Calculated properties

Ag2ZnF4 (I4/mmm) by r²SCAN+rVV10 → energy of formation -1.75 eV per atom
ScNbO3 (R32) by r2SCAN → net moment 0.00 μB per atom
HfGeS (P4/nmm) by r2SCAN → density 9.02 g/cm³, energy above competing phases -46 meV/atom, cohesive energy 5.58 eV/atom, states at Fermi level 0.13 per eV per atom [experiment: density = 9.09 g/cm³ (tetragonal, X-ray density)]
VTcBr6 (P-31m) by r²SCAN+U+rVV10 → largest atomic moment 2.30 μB, magnetisation 0.00 T, lead of parallel spins over the best other order -125.9 meV per magnetic atom
Nb3SeBr5 (P-1), non-spin-polarized by r²SCAN+D4 → density 5.47 g/cm³
CsGa19Ge17Te18 (R3m) by r²SCAN+rVV10 → density 4.60 g/cm³, energy above competing phases 22 meV/atom, cohesive energy 3.43 eV/atom
BaIr4B4 (P42/n) by PBE → shear modulus 83 GPa, Young's modulus 221 GPa
BaGe2S5 (Cm) by r2SCAN → calculated band gap 2.07 eV
pentahydrite (MgSO4·5H2O) by DD-r²SCANH → excess of the least direct gap over the band gap by DD-r2SCANH 0.05 eV
Fe2O(PO4) (C2/c), double counting: following, kelvin: 600 by PBEsol+DMFT at 600 K, paramagnetic → paramagnet's largest lasting local moment along one axis by DMFT 4.8 μB, largest instantaneous local moment along one axis by DMFT 4.79 μB
CsNaIn2Te4 (P4/nbm) by r²SCAN+rVV10 → energy of formation -0.80 eV per atom
AlPO4 (P2/c) by r2SCAN → bulk modulus 282 GPa [experiment: AlPO4 (berlinite, P3121): bulk modulus = 36 GPa (single crystal, isothermal, pressure derivative assumed 4, static compression)]
BaNi4Si4 (I4/m) by r2SCAN → energy of formation -0.47 eV per atom
Fe2O(SO4)F2 (Ima2) by PBE → volume 16.1 Å³ per atom
Hf3TiRe2Ni2 (P-4m2) by r2SCAN → volume 16.1 Å³ per atom
Mn2SiO4 (Fd-3m) by r2SCAN → volume 10.4 Å³ per atom [experiment: Mn2SiO4 (Pnma): volume = 11.62 Å³/atom (diffraction)]